| formula | symmetry | case | theory | remark | volume per atom [Å3/atom] | measured |
|---|---|---|---|---|---|---|
| ReMo₂ZrS₈ | P3m1, No. 156 | -2.4% (0001) biaxial strain | GFN1-xTB (tight binding) | doubtful: it relaxed to a cell whose proportions differ from the given one's by over 8% | 18 | - |
| zinc-blende AlAs | F-43m | -0.5% biaxial strain in the (001) plane | PBE | - | 23 | unstrained AlAs (F-43m): volume = 22.67 Å³/atom (diffraction) |
| β-germanium(IV) nitride | - | +2.4% (0001) biaxial strain | PBEsol | - | 13 | - |
| Ba7CaZr8O24 | Pm-3m | - | SevenNet-l3i5+D3(BJ) (machine-learned potential) | - | 15 | - |
| Ta₂HfSi₆ | C222, No. 21 | +1.6% (010) biaxial strain | PBE | - | 16 | - |
| ordered Sn₀.₇₅Ge₀.₂₅Se₂ | P-3m1, No. 164 | - | LDA | - | 24 | - |
| GeS2 | P42/mnm | - | MACE-MPA-0 (machine-learned potential) | - | 21 | GeS2 (I-42d): volume = 22.88 Å³/atom (diffraction) |
| TiMnO₄ | Cmmm, No. 65 | +1.6% (100) biaxial strain | CHGNet 0.3.0 (machine-learned potential) | - | 11 | - |
| copper chromium disulfide | R3m, No. 160 | +3% (0001) biaxial strain | PET-OMat-S (machine-learned potential) | - | 17 | unstrained CuCrS2 (R3m): volume = 16.35 Å³/atom (300 K, diffraction) |
| iron platinum | Pm-3m, No. 221 | - | PBEsol | not the ground state | 14 | FePt (P4/mmm): volume = 13.80 Å³/atom (diffraction) |
| PbTiBa₂O₆ | P4/mmm, No. 123 | - | r²SCAN | - | 14 | - |
| Pd₃Cu₂Au₄Sb₃ | P3m1, No. 156 | - | PBE | - | 21 | - |
| WNBr | P-6m2 | - | LDA | - | 14 | - |
| Mo₃Nb₃C₄ | P4mm, No. 99 | at p = 2.5 GPa | r²SCAN | - | 12 | - |
| GeSi₂O₆ | C222, No. 21 | -0.75% (001) biaxial strain | rigid-ion Morse (force field) | - | 15 | - |
| Sc₂La₃N₅ | C2/m, No. 12 | +1.5% (001) biaxial strain | MACE-MPA-0+D3(BJ) (machine-learned potential) | - | 16 | - |
| HgBiO2 | P4mm | at 4 GPa | PBE | - | 17 | - |
| ordered Ga₀.₂Al₀.₈N | R3m, No. 160 | - | PET-OMat-S (machine-learned potential) | - | 11 | - |
| yttrium orthoaluminate | R-3c, No. 167 | - | PBE | - | 10 | YAlO3 (P63/mmc): volume = 12.34 Å³/atom (diffraction) |
| Ba2SrTi3O9 | Pmm2 | -1% uniaxial strain along [100] | rigid-ion Morse (force field) | doubtful | 13 | - |
| MgCd2ZnO4 | Pm | - | PBEsol | - | 14 | - |
| TiSi₄C₅ | R3m, No. 160 | +2% (0001) biaxial strain | PET-MAD-S 1.6+D3(BJ) (machine-learned potential) | - | 11 | - |
| AlGaInP₃ | Cm, No. 8 | - | PBEsol | - | 22 | - |
| HgK₂O₂ | I4/mmm, No. 139 | - | MACE-MPA-0 (machine-learned potential) | - | 23 | volume = 21.47 Å³/atom (diffraction) |
| strontium titanium oxide | P4mm, No. 99 | - | PBE | - | 12 | SrTiO3 (Pm-3m): volume = 11.85 Å³/atom (diffraction) |
| ordered Cd₀.₅Zn₀.₅S₀.₅Se₀.₅ | Pmm2, No. 25 | under uniaxial strain of +3.6% in the [010] direction | Stillinger-Weber (force field) | - | 24 | - |
| chromium disilicide | P6₄22, No. 181 | - | PBE | - | 12 | volume = 12.02 Å³/atom (diffraction) |
| CuSnO₂ | P4/nmm, No. 129 | - | LDA | - | 13 | - |
| cesium tin(IV) bromide | Fm-3m, No. 225 | - | PET-OMat-S (machine-learned potential) | - | 40 | - |
| SnPbMg₂Li₄ | R-3m, No. 166 | under uniaxial strain of -3% in the [0001] direction | PBE | - | 19 | - |
| hafnium trisulfide | P2₁/m, No. 11 | +4.5% (001) biaxial strain | SevenNet-l3i5+D3(BJ) (machine-learned potential) | - | 21 | - |
| FeNa₅O₄ | Pmmn, No. 59 | - | PBE+U | - | 15 | FeNa5O4 (Pbca): volume = 13.95 Å³/atom (diffraction) |